1. Ga2ZnSTe2Se (space group P1, #1), +1.6% biaxial strain in the (100) plane: PBEsol volume 26 Å³/atom
2. spinel titanium disulfide: PBEsol bulk elastic modulus 53 GPa [measured: TiS2 (P-3m1): bulk modulus = 45.9 GPa]
3. Ni5CoPtRu (space group P4/mmm, #123): r2SCAN+rVV10 calculated electronic band gap 0.0 eV
4. barium disilicide (space group P6/mmm, #191): PBEsol volume 24 Å³/atom [measured: volume = 26.87 Å³/atom (diffraction)]
5. Pb3Mg2BaS6 (space group C2/m, #12): HSE06 calculated electronic band gap 1.8 eV
6. sulfur dioxide (space group P1, #1), at 0.5 GPa: HSE06+D3 volume 18 Å³/atom [measured: SO2 (Aea2) at ambient pressure: volume = 18.45 Å³/atom (143 K, diffraction)]
7. AuPtRuV (space group Pmmm, #47), -3% biaxial strain in the (100) plane: r2SCAN (remark: doubtful) density of states within about 0.2 eV of the Fermi energy 0.765 states/eV per atom, mean magnitude of the group velocity on the Fermi surface 3.297 10⁵ m/s, spin polarization near the Fermi level 75.94 %, maximum local spin moment 1.718 Bohr magnetons, E_strained − E_unstrained 27.62 meV/atom, mean in-plane stress (negative in compression) -10.74 GPa
8. LaPtAsF (space group P4/nmm): PBEsol (remark: without LO-TO splitting) highest phonon wavenumber at q = 0 (without LO–TO splitting) 260 cm-1
9. MoLa3O6 (space group R-3, #148): WC (remark: not the ground state) magnetic moment 0.3 μB per atom
10. In3Zn3Ag3Ti2Zr (space group Cmm2, #35): SOGGA density of states within about 0.4 eV of the Fermi energy 0.530 states/eV per atom, ΔH_mix relative to TiAgZnIn (P4mm) and ZrAgZnIn (P4mm) 3.227 meV/atom
11. Ge11C5 (space group P3m1, #156): r2SCAN theoretical density 5.141 g/cm³, mean nearest-neighbour (NN) spacing 2.081 Å, a 3.683 Å, c-axis lattice parameter 23.61 Å, mean distance d_avg of the 4 nearest atoms from the C site 2.076 Å
12. Al2NiFe (space group P4/mmm, #123): PBEsol volume 12 Å³/atom
13. Sn2Ni3Pd2 (space group R-3m, #166): r2SCAN theoretical density 10.18 g/cm³, mean nearest-neighbour (NN) spacing 2.567 Å, a 4.263 Å, c-axis lattice parameter 19.48 Å, mean distance d_avg of the 11 nearest atoms from the Pd site 2.793 Å
14. Hf2SnSiO8 (space group I-4m2): PBEsol bulk elastic modulus 212 GPa
15. SiP (space group R3m), +2% uniaxial strain along [1-100]: r2SCAN+D3(BJ) volume 20 Å³/atom [measured: unstrained SiP (Cmc21): volume = 20.64 Å³/atom (293 K, diffraction)]
16. MnCrV4 (space group P4/mmm, #123): optB86b-vdW volume 12 Å³/atom
17. Zr2HfS6 (space group P-31m, #162): HSE06+D3(BJ) volume 21 Å³/atom
18. magnesium metagermanate (space group P2_1/m, #11): QSGW calculated electronic band gap 7.5 eV [measured: MgGeO3 (Pbca): optical gap = 5.68 eV (polycrystal, 295 K, diffuse reflectance)]
19. PbZrBa2O6 (space group I4/m, #87): r2SCAN m_e* 0.37 m_e
20. In2Mg (space group C2/m): PBEsol theoretical density 5.944 g/cm³, mean nearest-neighbour (NN) spacing 3.136 Å, a 10.48 Å, lattice constant b 4.550 Å, c-axis lattice parameter 6.348 Å, lattice angle β of the conventional cell 110.4 °
21. InNb4C2Se (space group P-6m2, #187): HSE06 (remark: doubtful: it includes the strain energy of another functional's geometry) formation energy from the elements -0.7 eV/atom
22. ordered Ga0.75Al0.25P0.5As0.5 (space group R3m, #160): r2SCAN+D3(BJ)-ATM volume 21 Å³/atom
23. η-manganese(II) nitride, -2.4% uniaxial strain along [001], other dimensions held: r2SCAN mean nearest-neighbour (NN) spacing 1.958 Å, minimum distance from N to its nearest neighbors 1.899 Å, d_max from N to its first coordination shell 2.095 Å
24. FeMnHfP2 (space group F222, #22): r2SCAN a 5.335 Å, lattice constant b 5.339 Å, c-axis lattice parameter 8.899 Å, theoretical density 9.205 g/cm³, mean nearest-neighbour (NN) spacing 2.320 Å, average distance between Hf and its 16 nearest neighbours 2.910 Å